Computed values

| Compound | Symmetry | Case | Method | Remark | Result | expt. |
|---|---|---|---|---|---|---|
| orthorhombic SF4 | No. 19 | - | DFT-LDA | - | direction-averaged hole mass mh (harmonic mean) 3.818 mₑ | - |
| KLaSn2Te6 | P4/mmm | - | PW91 | - | cell volume per atom 39.1 Å³/atom | - |
| AgAsO2 | C2 | +1.5% uniaxial strain along [001], other dimensions held | rSCAN | - | calculated energy band gap 2.58 eV | - |
| monoclinic VTiNb2O8 | No. 8 | -2.4% biaxial strain in the (001) plane, other dimensions held | hybrid DFT (HSE06) | - | largest single-site spin moment (m_max) 1.362 Bohr magnetons | - |
| orthorhombic ordered InCl0.5I0.5 | No. 38 | +3.6% biaxial strain in the (001) plane, other dimensions held | GLLB-SC | - | calculated min. direct gap 2.422 eV | - |
| hexagonal AlYO3 | No. 194 | - | r2SCAN+rVV10 | - | direction-averaged hole mass mh (harmonic mean) 1.210 mₑ | - |
| rhombohedral FeBi2LuO6 | No. 148 | at 20 GPa | hybrid DFT (HSE06) | - | largest single-site spin moment (m_max) 0.882 Bohr magnetons | - |
| rhombohedral ordered Sn0.125Ge0.875 | No. 146 | +2.4% biaxial strain in the (0001) plane | DFT (PBE) | - | a-axis length 10.52 Å; cell parameter along the c axis 5.961 Å; volumetric mass density 5.465 g/cm³; nearest-neighbor distance averaged over all atoms 2.547 Å; shortest bond length from Ge to its first coordination sphere 2.499 Å; distance from Ge to its farthest first-shell neighbor 2.784 Å | - |
| monoclinic AlIn2ScO6 | No. 8 | +0.5% uniaxial strain along [100] | MACE-MPA-0 (machine-learned potential) | - | strain energy 0.118 meV atom⁻¹; applied uniaxial stress (σ > 0 for tension) 0.574 GPa | - |
| BN | - | 2D slab | r2SCAN+SOC | - | IP 6.03 eV | - |
| monoclinic Al2Ni3Ti3 | No. 6 | +2% uniaxial strain along [001], other dimensions held | DFT (PBEsol) | - | N(E) within ~0.2 eV of EF 0.894 states/eV per atom; strain energy 4.211 meV atom⁻¹; applied uniaxial stress (σ > 0 for tension) 4.872 GPa | - |
| VW2CN2 | Cm | +1.5% biaxial strain in the (010) plane | DFT (PBEsol) | - | N(E) within ~0.2 eV of EF 0.355 states/eV per atom; strain energy 11.38 meV atom⁻¹; direction-averaged in-plane stress σip (positive for tension) 13.03 GPa | - |
| Mg3FeCoO6 | R-3c | - | DFT (r2SCAN) | - | total magnetic moment per atom 0.45 Bohr magnetons per atom | - |
| Ba2ZrTiO6 | Fm-3m | - | HSEsol | - | calculated min. direct gap 3.665 eV | - |
| tetragonal Al2Ru | No. 139 | at 10 GPa | PET-OMat-S (machine-learned potential) | without LO-TO splitting | highest Γ-point phonon frequency 465 cm⁻¹ | - |
| HfNbCN | P4/mmm | - | DFT (PBEsol) | - | bulk modulus K 301 GPa | - |
| orthorhombic ZrS2 | No. 29 | +1.5% uniaxial strain along [100], other dimensions held | HSE06@PBE | - | calculated min. direct gap 2.255 eV | - |
| ZnSe | P63mc | on the lattice of ZnS | PET-OMAD-S (machine-learned potential) | without LO-TO splitting | highest Γ-point phonon frequency 290 cm⁻¹ | unstrained ZnSe (zincblende, F-43m): highest zone-centre phonon 207 cm⁻¹ (Raman scattering) |
| orthorhombic Cd3AsBi | No. 67 | - | AM05 | doubtful: it relaxed to a cell whose proportions differ from the given one's by over 8% | N(E) within ~0.2 eV of EF 0.356 states/eV per atom | - |
| trigonal Co3Ru2W | No. 156 | - | PW91 | doubtful: it includes the strain energy of another functional's geometry | ΔEf 0.20 eV per atom | - |
| Zn4S3O | Cm | +1.2% biaxial strain in the (010) plane | DFT (PBEsol) | - | cell volume per atom 17.4 Å³/atom | - |
| monoclinic PbGe2SiO8 | No. 3 | on the lattice of SnGe2SiO8 | DFT (PBE) | - | calculated min. direct gap 1.279 eV | - |
| Zn3STe2 | I4/mmm | - | PET-MAD-S 1.6 (machine-learned potential) | - | lowest optical phonon frequency at Γ (imaginary shown as negative) -131.8 cm⁻¹ | - |
| hexagonal ZrSiC2 | No. 186 | +3% biaxial strain in the (0001) plane, other dimensions held | GW (G₀W₀@PBEsol) | - | calculated energy band gap 1.28 eV | - |